Calculated properties

Compound & Symmetry & System & Method & Remark & Result & observed \\
\hline
monoclinic ordered Ge0.75Si0.25O2 & C2 & +3% [100] uniaxial strain & DFT-PBE & - & electron effective mass 0.53 m_e & - \\
monoclinic MgTiO3 & C2/m & - & DFT-r2SCAN & - & E_form -3.18 eV/atom & MgTiO3 (R-3): formation enthalpy = -1570 kJ/mol (298 K, Kubaschewski's thermochemical tables) \\
trigonal ordered Ga0.5Al0.5As & P3m1 & (0001) plane strained biaxially by +3.6% & LAK & - & electron effective mass 0.15 m_e & - \\
rhombohedral ScGaO3 & R3c & - & DFT-HSE06 & - & calculated electronic band gap 5.25 eV & - \\
monoclinic ordered PdNiGe0.5Si1.5 & Pm & (001) plane strained biaxially by +1.5% & WC & - & volume per atom 13.9 Å³/atom & - \\
orthorhombic TaHfSi2 & Pmmn & - & DFT-PBEsol & - & volume per atom 16.4 Å³/atom & - \\
Fe2CoPdB2 & Pma2 & on the lattice of Fe2CoNiB2 & DFT-PBEsol & - & average nearest-neighbor distance 2.087 Å; average Pd-site bond length (15 nearest neighbors) 2.482 Å & - \\
Cu2SiP2 & Pmmm & at 10 GPa & r2SCAN+rVV10 & - & N(E) within ~0.2 eV of E_F 0.338 states/eV per atom & - \\
GaAl2As3 & Imm2 & -3.6% uniaxial strain along [100] & MACE-MPA-0 (machine-learned potential) & - & strain energy 9.489 meV per atom; uniaxial tensile stress (negative in compression) -3.566 GPa & - \\
cubic ZrO2 & Fm-3m & - & PBE0@PBE & - & calculated electronic band gap 6.08 eV & band gap = 5.8 eV (cubic fluorite, indirect) \\
SiSn & P-3m1 & - & DFT-PBE & - & volume per atom 27.8 Å³/atom & - \\
tetragonal Mn5CdSe & P4/mmm & (001) plane strained biaxially by +0.8% & DFT-PBEsol & - & N(E) within ~0.4 eV of E_F 0.827 states/eV per atom; maximum local spin moment 3.201 μB; strain energy 0.963 meV per atom; mean in-plane normal stress in the tension-positive convention 1.417 GPa & - \\
orthorhombic Ga5AlAs6 & C222 & - & r2SCAN+D3(BJ) & doubtful: it includes the strain energy of another functional's geometry & E_form -0.45 eV/atom & - \\
orthorhombic ZrNbSi2 & Pmmm & external pressure of 10 GPa & DFT-PBE & - & volume per atom 15.9 Å³/atom & - \\
Li3CuB4C4 & P2/m & - & DFT-PBE & doubtful: the gap is so narrow that the bands may be inverted & electron effective mass 0.19 m_e & - \\
GeF2 & P212121 & - & TPSS & - & calculated electronic band gap 4.25 eV & - \\
monoclinic NaHS & P2_1/m & applied [001]–[010] shear of +1.8% & DFT-PBEsol & - & strain energy 0.093 meV per atom; shearing stress (τ) 0.121 GPa & - \\
CsInO2 & P63/mmc & - & HSE06@PBE & - & calculated minimum vertical band gap 3.592 eV & - \\
cubic double perovskite Ba2BiSbO6 & - & (001) plane strained biaxially by +1.2% & PBEsol+D3 & - & volume per atom 16.1 Å³/atom & unstrained Ba2BiSbO6 (Fm-3m): volume = 15.79 Å³/atom (diffraction) \\
monoclinic ordered W0.5Mo1.5N & Cm & (001) plane strained biaxially by -1.5% & DFT-r2SCAN & - & longest Mo bond length in the first coordination shell 2.154 Å; ε_⊥ (normal to the (001) plane) 1.673 % & - \\
cubic CaRh2O4 & Fd-3m & +4.5% [111] uniaxial strain, lateral dimensions fixed & HSE06@PBE & - & calculated electronic band gap 2.74 eV & - \\
monoclinic ordered Hf0.5Zr0.5O2 & Pc & - & GW (G0W0@PBE) & - & calculated electronic band gap 5.58 eV & - \\
tetragonal TiHfCN & P4/mmm & - & PET-OMAD-S (machine-learned potential) & - & bulk modulus B 246 GPa & - \\
rhombohedral BaTiO3 & - & - & GW (G0W0@PBEsol) & - & calculated electronic band gap 4.31 eV & BaTiO3 (P4mm): band gap = 3.2 eV \\
tetragonal KCuO & I4/mmm & - & DFT-PBEsol & - & E_form -0.99 eV/atom & - \\
Rb2Cs2PI & R-3m & - & DFT-PBE & - & E_form -0.67 eV/atom & - \\
tetragonal ordered CdS0.4Se0.4Te0.2 & I-4m2 & (100) plane strained biaxially by -0.75% & Stillinger-Weber (force field) & - & strain energy 1.031 meV per atom; mean in-plane normal stress in the tension-positive convention -0.804 GPa & - \\
trigonal ordered CdS0.5Te0.5 & P3m1 & (0001) plane strained biaxially by -0.75% & Stillinger-Weber (force field) & without LO-TO splitting & highest phonon wavenumber at q = 0 (without LO–TO splitting) 351 cm^-1 & - \\
cubic ordered In0.25Al0.75As & P-43m & +1.5% [001] uniaxial strain & PET-OMAD-S (machine-learned potential) & - & strain energy 1.006 meV per atom; uniaxial tensile stress (negative in compression) 0.897 GPa & - \\
orthorhombic Ca2Si & Pnma & -2% [010] uniaxial strain & LDA (VWN) & doubtful: the gap is so narrow that the bands may be inverted & electron effective mass 0.17 m_e & - \\
trigonal RuIrCo & P3m1 & - & MACE-MPA-0 (machine-learned potential) & - & volume per atom 13.3 Å³/atom & - \\
monoclinic K2PbSnO3 & C2 & (001) plane strained biaxially by +2% & DFT-PBEsol & - & lattice constant a 11.98 Å; b lattice parameter 8.521 Å; lattice constant c 8.387 Å; D_calc 4.989 g/cc; average nearest-neighbor distance 2.303 Å; shortest K–neighbor distance in the first coordination shell 2.805 Å & - \\